DFT results

CH [P-3m1], +3% shear strain between [11-20] and [1-100]; LDA; elastic strain energy: 4.589 meV atom⁻¹; shear stress: 8.066 GPa
rhombohedral AgAsS2 [No. 148], -2% biaxial strain in the (0001) plane; PET-MAD-S 1.6 (machine-learned potential); average volume per atom: 22.3 A^3/atom; vs experimental value: unstrained AgAsS2 (R-3): volume 21.44 Å³/atom (diffraction)
hexagonal AlMnVC [No. 187]; PBE; lattice constant a: 2.893 Å; c lattice constant: 12.72 Å; crystallographic density Dx: 5.218 g/cm³; nearest-neighbor distance averaged over all atoms: 2.151 Å
Ba2SnZrO6 [P4/mmm]; PBE; elastic modulus C33: 261.1 GPa; elastic modulus C44: 89.88 GPa